{"compound": "HgPbSTe", "space_group": "R3m", "method": "LDA", "crystal density [g/cm^3]": 7.246, "avg. NN distance rNN [Å]": 2.733, "length of lattice vector a [Å]": 4.223, "cell length c [Å]": 25.26, "mean distance between the Pb site and its first-shell neighbors [Å]": 2.982}
{"compound": "fcc Sb", "space_group": "Fm-3m", "method": "PBEsol", "crystal density [g/cm^3]": 7.711, "avg. NN distance rNN [Å]": 3.335, "length of lattice vector a [Å]": 4.716, "average distance from the Sb site to its 12 nearest neighbors [Å]": 3.335, "observed": "a = 4.61 Å (diffraction); Sb (α (rhombohedral), R-3m): density 6.697 g/cm³ (299 K)"}
{"compound": "CaGe2", "space_group": "P-3m1", "method": "PBEsol", "crystal density [g/cm^3]": 4.564, "avg. NN distance rNN [Å]": 2.688, "length of lattice vector a [Å]": 4.014, "cell length c [Å]": 4.833, "min. NN distance for Ca [Å]": 3.001}
{"compound": "Sn2S3Se", "space_group": "P3m1", "method": "PBE+D3(BJ)", "crystal density [g/cm^3]": 5.119, "avg. NN distance rNN [Å]": 2.666, "length of lattice vector a [Å]": 3.658, "cell length c [Å]": 11.55, "average distance from the Sn site to its 6 nearest neighbors [Å]": 2.677}